formula  symmetry  case  experiment  theory  result
InLiO  P4/mmm, tetragonal  +3% (110) biaxial strain  -  DFT (PBEsol)  lattice parameter along the a axis 2.979 Å; lattice parameter c 4.595 Å; mass density 5.622 g/cm^3; mean nearest-neighbor separation 2.125 Å; shortest In–X distance (X in the first shell) 2.298 Å; longest In–neighbour distance in the first coordination sphere 2.298 Å
Tl$_{3}$PBr$_{6}$  Fm$\bar{3}$m, cubic  pressurized to 0.5 GPa  -  DFT (PBE)  lattice parameter along the a axis 11.20 Å; mass density 5.310 g/cm^3; mean nearest-neighbor separation 2.893 Å; shortest Br–X distance (X in the first shell) 2.565 Å; longest Br–neighbour distance in the first coordination sphere 2.565 Å; volume change -2.653 %
MgGd$_{4}$Rh  F$\bar{4}$3m, cubic  -  a = 13.808 Å (single crystal, single-crystal X-ray diffraction)  PBE+U  lattice parameter along the a axis 13.94 Å
PbCdSe$_{2}$  R3m, rhombohedral  -  -  rev-vdW-DF2  lattice parameter along the a axis 4.237 Å; lattice parameter c 23.42 Å; mass density 6.534 g/cm^3; mean nearest-neighbor separation 2.724 Å
LaCoAsO  P4/nmm, tetragonal  pressurized to 4 GPa  LaCoAsO (P4/nmm) at ambient pressure: a = 4.053, c = 8.462 Å (powder XRD)  DFT (PBEsol)  lattice parameter along the a axis 3.964 Å; lattice parameter c 8.183 Å; mass density 7.457 g/cm^3; mean nearest-neighbor separation 2.314 Å; mean bond length between the Co site and its 4 nearest neighbours 2.297 Å
Pt4Ni2Ge2Si  Amm2  -1% biaxial strain in the (001) plane  -  DFT (PBEsol)  lattice parameter along the a axis 3.475 Å; unit cell dimension b 10.98 Å; lattice parameter c 6.518 Å; mass density 14.30 g/cm^3; mean nearest-neighbor separation 2.402 Å; shortest Si–X distance (X in the first shell) 2.387 Å
W$_{3}$MoO$_{12}$  P4, tetragonal  +1% (001) biaxial strain  -  DFT (PBEsol)  lattice parameter along the a axis 5.293 Å; lattice parameter c 7.863 Å; mass density 6.329 g/cm^3; mean nearest-neighbor separation 1.829 Å; shortest Mo–X distance (X in the first shell) 1.736 Å; longest Mo–neighbour distance in the first coordination sphere 1.896 Å
LaYO$_{3}$  P3m1, trigonal  -  -  DFT (PBE)  lattice parameter along the a axis 3.812 Å; lattice parameter c 6.047 Å; mass density 6.018 g/cm^3; mean nearest-neighbor separation 2.333 Å; shortest La–X distance (X in the first shell) 2.349 Å; longest La–neighbour distance in the first coordination sphere 2.618 Å
HfWN2  P-6m2  -  -  DFT (PBEsol)  lattice parameter along the a axis 2.942 Å; lattice parameter c 5.667 Å; mass density 15.26 g/cm^3; mean nearest-neighbor separation 2.174 Å; shortest Hf–X distance (X in the first shell) 2.293 Å; longest Hf–neighbour distance in the first coordination sphere 2.293 Å
Er$_{10}$NiAl$_{3}$  P6$_{3}$/mmc, hexagonal  -  -  DFT (PBE)  lattice parameter along the a axis 9.384 Å; lattice parameter c 9.517 Å
AlBAs$_{2}$  Cm, monoclinic  -  -  DFT (PBEsol)  lattice parameter along the a axis 14.65 Å; unit cell dimension b 3.442 Å; lattice parameter c 10.73 Å; mass density 4.148 g/cm^3; mean nearest-neighbor separation 2.145 Å; conventional-cell β 123.6 deg
ScPb2TaO6  Amm2  +1.2% biaxial strain in the (010) plane  -  DFT (PBEsol)  lattice parameter along the a axis 8.183 Å; unit cell dimension b 5.717 Å; lattice parameter c 5.909 Å; mass density 8.847 g/cm^3; mean nearest-neighbor separation 2.042 Å; shortest Sc–X distance (X in the first shell) 2.002 Å
In$_{2}$Al$_{2}$S$_{3}$Se  Pm, monoclinic  +0.75% (010) biaxial strain  -  DFT (PBEsol)  lattice parameter along the a axis 4.572 Å; unit cell dimension b 3.787 Å; lattice parameter c 10.37 Å; mass density 4.244 g/cm^3; mean nearest-neighbor separation 2.446 Å; shortest Se–X distance (X in the first shell) 2.641 Å
Li$_{16}$TaNbP$_{8}$O  R3, rhombohedral  +1.5% (0001) biaxial strain  -  DFT (PBEsol)  lattice parameter along the a axis 7.117 Å; lattice parameter c 29.57 Å; mass density 2.492 g/cm^3; mean nearest-neighbor separation 2.347 Å; shortest Nb–X distance (X in the first shell) 2.355 Å; longest Nb–neighbour distance in the first coordination sphere 2.372 Å
Li$_{8}$NbO$_{6}$  R$\bar{3}$, rhombohedral  -  -  DFT (PBE)  lattice parameter along the a axis 5.449 Å; lattice parameter c 15.47 Å; mass density 3.061 g/cm^3; mean nearest-neighbor separation 1.938 Å
Ru$_{5}$Cu$_{3}$  Im$\bar{3}$m, cubic  -  -  DFT (PBEsol)  lattice parameter along the a axis 5.909 Å; mass density 11.20 g/cm^3; mean nearest-neighbor separation 2.559 Å; shortest Ru–X distance (X in the first shell) 2.559 Å; longest Ru–neighbour distance in the first coordination sphere 2.559 Å
S₄VW  P6̄m2  -  -  PBE+D3(BJ)  lattice parameter along the a axis 3.146 Å; lattice parameter c 11.85 Å; mass density 5.935 g/cm^3; mean nearest-neighbor separation 2.373 Å; shortest S–X distance (X in the first shell) 2.342 Å; longest S–neighbour distance in the first coordination sphere 2.404 Å
LiNiO6Cl  P312  -1% biaxial strain in the (11-20) plane  -  DFT (PBE)  lattice parameter along the a axis 4.652 Å; lattice parameter c 4.677 Å; mass density 3.708 g/cm^3; mean nearest-neighbor separation 1.760 Å; shortest Li–X distance (X in the first shell) 2.184 Å; longest Li–neighbour distance in the first coordination sphere 2.223 Å
C54 TiGe$_{2}$  Fddd, orthorhombic  -1.5% (001) biaxial strain  TiGe2 (Fddd): a = 8.618, b = 5.037, c = 8.796 Å (powder XRD, on the paper's own axes); unstrained TiGe2 (TiSi2 type, Fddd): density 6.69 g/cm³ (X-ray)  r2SCAN meta-GGA  lattice parameter along the a axis 4.969 Å; unit cell dimension b 8.493 Å; lattice parameter c 8.798 Å; mass density 6.910 g/cm^3; mean nearest-neighbor separation 2.622 Å; shortest Ge–X distance (X in the first shell) 2.622 Å
Y3AlO6  Cm  +1.2% biaxial strain in the (001) plane  -  DFT (PBEsol)  lattice parameter along the a axis 13.36 Å; unit cell dimension b 3.498 Å; lattice parameter c 6.063 Å; mass density 4.576 g/cm^3; mean nearest-neighbor separation 2.014 Å; shortest Y–X distance (X in the first shell) 2.096 Å
Cd2SSe  P3m1  +0.5% uniaxial strain along [11-20]  -  DFT (PBEsol)  lattice parameter along the a axis 4.203 Å; lattice parameter c 13.71 Å; mass density 5.301 g/cm^3; mean nearest-neighbor separation 2.558 Å; shortest S–X distance (X in the first shell) 2.521 Å; longest S–neighbour distance in the first coordination sphere 2.547 Å
Cs$_{2}$Ge$_{2}$Cl$_{3}$Br$_{3}$  Cm, monoclinic  -  -  DFT-LDA  lattice parameter along the a axis 7.491 Å; unit cell dimension b 7.481 Å; lattice parameter c 10.55 Å; mass density 4.253 g/cm^3; mean nearest-neighbor separation 2.750 Å; conventional-cell β 90.02 deg
tetragonal GeS$_{2}$  I$\bar{4}$2d, tetragonal  -  a = 5.48, c = 9.143 Å (diffraction); GeS2 (orthorhombic, Fdd2): density 3.01 g/cm³  DFT-LDA  lattice parameter along the a axis 5.350 Å; lattice parameter c 9.210 Å; mass density 3.446 g/cm^3; mean nearest-neighbor separation 2.219 Å
HfZrO$_{4}$  P$\bar{4}$m2, tetragonal  +2.4% (001) biaxial strain  -  DFT-LDA  lattice parameter along the a axis 3.632 Å; lattice parameter c 5.058 Å; mass density 8.303 g/cm^3; mean nearest-neighbor separation 2.083 Å; shortest Hf–X distance (X in the first shell) 2.080 Å; longest Hf–neighbour distance in the first coordination sphere 2.357 Å
Li$_{5}$SbO$_{5}$  C2/m, monoclinic  -  a = 9.724, b = 3.984, c = 5.792 Å (powder neutron diffraction, on the paper's own axes)  DFT (PBE)  lattice parameter along the a axis 9.790 Å; unit cell dimension b 4.060 Å; lattice parameter c 5.858 Å; mass density 3.567 g/cm^3; mean nearest-neighbor separation 1.984 Å; conventional-cell β 109.0 deg
Sn$_{3}$Si$_{7}$  R3m, rhombohedral  -0.75% (0001) biaxial strain  -  DFT (PBEsol)  lattice parameter along the a axis 4.046 Å; lattice parameter c 50.30 Å; mass density 3.861 g/cm^3; mean nearest-neighbor separation 2.449 Å; shortest Sn–X distance (X in the first shell) 2.530 Å; longest Sn–neighbour distance in the first coordination sphere 2.597 Å
ScIn$_{2}$GaO$_{6}$  R3, rhombohedral  -1.2% (0001) biaxial strain  -  DFT (PBE)  lattice parameter along the a axis 5.317 Å; lattice parameter c 14.56 Å; mass density 6.152 g/cm^3; mean nearest-neighbor separation 2.037 Å; shortest Ga–X distance (X in the first shell) 1.974 Å; longest Ga–neighbour distance in the first coordination sphere 2.114 Å
Ge2SiN4  Cc  -  -  DFT (PBE)  lattice parameter along the a axis 6.807 Å; unit cell dimension b 9.556 Å; lattice parameter c 5.853 Å; mass density 4.912 g/cm^3; mean nearest-neighbor separation 1.799 Å; conventional-cell β 125.4 deg
beta-LaSc3B4O12  R32  -3% uniaxial strain along [1-100]  unstrained LaSc3B4O12 (phase not stated): density 3.8 g/cm³ (single crystal)  DFT (PBEsol)  lattice parameter along the a axis 9.640 Å; lattice parameter c 7.989 Å; mass density 3.862 g/cm^3; mean nearest-neighbor separation 1.528 Å; shortest O–X distance (X in the first shell) 1.369 Å; longest O–neighbour distance in the first coordination sphere 1.386 Å
HfW$_{2}$MoN$_{4}$  P$\bar{6}$m2, hexagonal  uniaxially strained by +1.5% along [0001]  -  DFT (PBEsol)  lattice parameter along the a axis 2.862 Å; lattice parameter c 11.72 Å; mass density 13.94 g/cm^3; mean nearest-neighbor separation 2.174 Å; shortest Hf–X distance (X in the first shell) 2.281 Å; longest Hf–neighbour distance in the first coordination sphere 2.281 Å
CoNi$_{3}$B$_{2}$  C2, monoclinic  -2.4% (100) biaxial strain  -  DFT (PBE)  lattice parameter along the a axis 6.703 Å; unit cell dimension b 4.853 Å; lattice parameter c 6.376 Å; mass density 8.322 g/cm^3; mean nearest-neighbor separation 2.073 Å; shortest B–X distance (X in the first shell) 2.056 Å
tetragonal BiOCl  P4/nmm  +3% uniaxial strain along [110]  unstrained BiOCl (P4/nmm): density 7.72 g/cm³ (288 K); unstrained BiOCl (tetragonal, P4/nmm): a = 3.883, c = 7.347 Å  PBE+D3(BJ)  lattice parameter along the a axis 3.961 Å; lattice parameter c 7.200 Å; mass density 7.662 g/cm^3; mean nearest-neighbor separation 2.578 Å; shortest O–X distance (X in the first shell) 2.343 Å; longest O–neighbour distance in the first coordination sphere 2.343 Å